Simulation summary

DFT-PBE predicts that VB₂ (Cmmm) has a cell volume per atom of 7.9 Å³/atom. In experiments on VB2 (P6/mmm), the volume is 7.93 Å³/atom (295 K, diffraction).
DFT-PBE gives PbSiGe₂ (P-4m2) a N(E) within ~0.4 eV of EF of 0.137 states/eV per atom, a highest Gamma-point phonon wavenumber of the calculated cell of 342.5 cm-1 and an enthalpy of mixing ΔH_mix from the F-43m end members SiGe and PbGe of 76.88 meV atom⁻¹.
DFT-PBEsol predicts that Si_N in GaAlNP (Pmm2) (dopant: Si, 25%) (remark: doubtful: the average over energy may be far from the value at the Fermi level itself, and can even change the other way) has a N(E) within ~0.4 eV of EF of 0.173 states/eV per atom.
PBEsol+D3 gives InP a compression modulus of 70 GPa. In experiments on InP (F-43m), the bulk modulus is 73 GPa.
SevenNet-0 (machine-learned potential) gives a neutral Hf vacancy (4-fold site) in HfGe2N4 (R3m) (28-atom cell, from the pure elements) a formation energy of 10.78 eV.
SCAN gives SnSi₂(100) (C2/m) (slab thickness 18.5 Å, H-passivated) a calculated band gap of 0.70 eV.
DFT-PBE predicts that Al₃As₂Sb(100) (I-4m2) (6.3 Å thick layer) has a mean nearest-neighbor separation of 2.516 Å, a film thickness measured between the outermost atomic centers of 4.917 Å and a separation of the closest pair of atoms of 2.476 Å.
DFT-PBE gives MgZnSc₄N₄F₄ (F-43m) a ρ of 3.583 g/cm³, a mean nearest-neighbor separation of 2.058 Å, a lattice parameter along the a axis of 9.063 Å, an average distance from Mg to its 4 nearest neighbors of 2.032 Å and an average distance from Zn to its 4 nearest neighbors of 2.130 Å.
DFT-PBEsol gives zinc-blende GaN(110) (9.5 Å thick layer) an E_vac − E_VBM of 5.83 eV. In the lab, GaN (P63mc) shows an ionisation energy of 7.5 eV (p-type; sum of electron affinity and band gap).
rev-vdW-DF2 predicts that Fe substituting for V in TaV4Mo (F-43m) (1 in 16) (remark: doubtful: it includes the strain energy of another functional's geometry) has a substitutional energy of -0.48 eV.
DFT-PBEsol gives chalcopyrite AgInSe₂ (I-42d) (remark: doubtful: it includes the strain energy of another functional's geometry) an E_f of -0.35 eV/atom. Experiment gives it a formation enthalpy of -241.8 kJ/mol.
HSE06@PBE gives Si₃As₃N(0001) (P6₃/m) (5.7 Å thick layer) a calculated lowest direct band-gap energy E_dir of 1.672 eV.
DFT-PBE gives the (110) surface of CoCuAl2 (P4/mmm) (10.2 Å film) a calculated band gap of 0.00 eV.
DFT-PBE gives 2H-ZnS(10-10) (6.7 Å thick layer) an E_vac − E_VBM of 6.02 eV. Experimentally, ZnS (phase not stated) has an ionisation energy of 7.5 eV.
HSE06@PBE predicts that a slab model of the (110) surface of InSb (around 9 Å in thickness) has a calculated lowest direct band-gap energy E_dir of 1.328 eV.
DFT-PBEsol predicts that CuBiOTe(100) (P4/nmm) (4.0 Å thick layer) has a mean nearest-neighbor separation of 2.263 Å, a film thickness measured between the outermost atomic centers of 2.446 Å and a separation of the closest pair of atoms of 2.107 Å.
RPBE gives PbTe(110) (Fm-3m) (13.5 Å thick layer) an E_vac − E_VBM of 4.35 eV. In experiments on PbTe (Fm-3m), the ionisation energy is 5 eV (photoemission threshold).
PBE+D3(BJ) gives the (110) surface of Mg3ZnO4 (P4/mmm) (8.5 Å film) an E_vac − E_VBM of 4.84 eV.
DFT (r2SCAN) gives a 2D sheet of WReSe₄ (Cm) (1 ML) an electron work function of 4.44 eV.
DFT-PBE gives PdPtGeSi(100) (Pmn2₁) (3.6 Å thick layer) a N(E) within ~0.2 eV of EF of 0.577 states/eV per atom.
DFT-PBEsol gives B2 TiZn(110) (4.4 Å thick layer) an electron work function of 4.42 eV.
DFT-PBE gives rhodochrosite (MnCO3) (R-3c) a maximum local spin moment of 4.194 Bohr magnetons. In the lab, it shows an ordered moment of 5 μB (calcite, for Mn).
PET-OMat-S (machine-learned potential) predicts that V_Co[0] (site 1 of 2) in Co₃NiSi₈ (Pmmm) (24-atom supercell, elemental reference states) has a formation energy of 2.43 eV.
PET-MAD-S 1.6 (machine-learned potential) predicts that HfTiSiGe (Pm) has an E_f of -0.73 eV/atom.